Computed values

FeSiO3 in Pbca by DFT-PBE → volume 12.3 Å³/atom [experiment: volume = 10.94 Å³/atom (diffraction)]
Fe2 O4 Ti1 in Imma by HSEsol → volume 10.8 Å³/atom [experiment: Fe2 O4 Ti1 (Fd-3m): volume = 11.14 Å³/atom (diffraction)]
Cu2 Y1 in Imma by DFT-PBEsol → volume 17.1 Å³/atom [experiment: volume = 18.07 Å³/atom (diffraction)]
alpha-GeTe by rev-vdW-DF2 → volume 27.6 Å³/atom [experiment: GeTe (Fm-3m): volume = 27.16 Å³/atom (diffraction)]
Br5 Pb2 Rb1 in I4/mcm by B3LYP → volume 37.6 Å³/atom [experiment: volume = 32.05 Å³/atom (diffraction)]
chalcopyrite ZnGeAs2 in I-42d by rVV10 → volume 24.0 Å³/atom [experiment: volume = 22.40 Å³/atom (diffraction)]
Rb3Sb2Br9 in P-3m1 by MS2 → volume 37.2 Å³/atom [experiment: volume = 37.89 Å³/atom (diffraction)]
PdSn2 in I41/acd by PET-OMATPES (a learned potential that was trained on r2SCAN), at its own relaxed structure and not DFT's → volume 21.9 Å³/atom [experiment: volume = 21.37 Å³/atom (diffraction)]
Eu2ZnGe2OS6 in P-421m by revPBE → volume 23.8 Å³/atom
Cs2TeI6 in Fm-3m by DFT-r2SCAN → volume 46.9 Å³/atom
Rb2TeI6 in Fm-3m by HSE06+D3 → volume 40.9 Å³/atom
α-Ta5Si3 by B3LYP → volume 16.2 Å³/atom [experiment: volume = 15.44 Å³/atom (diffraction)]